intermetallic HfSc<sub>3</sub>Pd<sub>2</sub>Au<sub>6</sub> in I4mm
functional: PBEsol
N(E) within ~0.4 eV of E<sub>F</sub>: 0.393 states/eV per atom
VRH shear modulus G: 56.71 GPa
Hill Young's modulus E<sub>H</sub>: 151.0 GPa
maximum zone-centre vibrational frequency of the computational cell: 245.3 cm⁻¹
ΔE<sub>mix</sub> vs. P4mm Sc<sub>2</sub>PdAu<sub>3</sub> and P4mm Hf<sub>2</sub>PdAu<sub>3</sub>: -1.349 meV/atom
ν<sub>VRH</sub>: 0.332

L12 CoPt<sub>3</sub>
functional: v2-sregTM
N(E) within ~0.4 eV of E<sub>F</sub>: 1.368 states/eV per atom
degree of spin polarisation around E<sub>F</sub>: -49.78 %
highest spin moment of any atom: 2.090 μB
experiment: ordered moment 1.64 μB (for Co, polarized neutron diffraction)

hafnium titanium carbide HfTi<sub>2</sub>C<sub>2</sub> in Immm
functional: HSE06
N(E) within ~0.4 eV of E<sub>F</sub>: 0.385 states/eV per atom
maximum zone-centre vibrational frequency of the computational cell: 668.6 cm⁻¹

intermetallic TiRhCu<sub>2</sub>Al<sub>8</sub> in P422
functional: r²SCAN+D3(BJ)-ATM
N(E) within ~0.4 eV of E<sub>F</sub>: 0.426 states/eV per atom

Ti2Pt2S3Se5 in Pm
functional: optB86b-vdW
N(E) within ~0.4 eV of E<sub>F</sub>: 0.317 states/eV per atom

LaHf2Cd3In6 in C2/m
functional: AM05
N(E) within ~0.4 eV of E<sub>F</sub>: 0.404 states/eV per atom

A15 Nb3Pt in Pm-3n
functional: r2SCAN
N(E) within ~0.4 eV of E<sub>F</sub>: 1.052 states/eV per atom
VRH shear modulus G: 88.40 GPa
Hill Young's modulus E<sub>H</sub>: 233.6 GPa
elastic constant C<sub>11</sub>: 398.6 GPa
elastic constant C<sub>12</sub>: 126.9 GPa
elastic constant C<sub>44</sub>: 65.85 GPa

Ca4Ni3PtGa2 in Cm
functional: r2SCAN
N(E) within ~0.4 eV of E<sub>F</sub>: 0.501 states/eV per atom
maximum zone-centre vibrational frequency of the computational cell: 245.9 cm⁻¹
ΔE<sub>mix</sub> vs. Immm Ca<sub>2</sub>Ni<sub>2</sub>Ga and Immm Ca<sub>2</sub>Pt<sub>2</sub>Ga: -7.273 meV/atom

Nb<sub>3</sub>V<sub>3</sub>C<sub>2</sub>N<sub>4</sub> in P3m1
functional: r²SCAN+SOC
N(E) within ~0.4 eV of E<sub>F</sub>: 0.535 states/eV per atom

Sn2SSe3 in P-3m1, on the lattice of Pt2SSe3
functional: LDA
remark: doubtful: it relaxed to a cell whose proportions differ from the given one's by over 8%
N(E) within ~0.4 eV of E<sub>F</sub>: 0.257 states/eV per atom

Mg5Gd in P2/m
functional: PBEsol
N(E) within ~0.4 eV of E<sub>F</sub>: 1.091 states/eV per atom
degree of spin polarisation around E<sub>F</sub>: -41.38 %
maximum zone-centre vibrational frequency of the computational cell: 238.9 cm⁻¹
highest spin moment of any atom: 7.241 μB

gallium aluminum oxide Ga<sub>2</sub>Al<sub>3</sub>O<sub>8</sub> in C2/m, +2% biaxial strain in the (010) plane, other dimensions held
functional: PBEsol
N(E) within ~0.4 eV of E<sub>F</sub>: 0.414 states/eV per atom
strain energy: 9.896 meV/atom
average of the two in-plane principal stresses (tension taken as positive): 7.641 GPa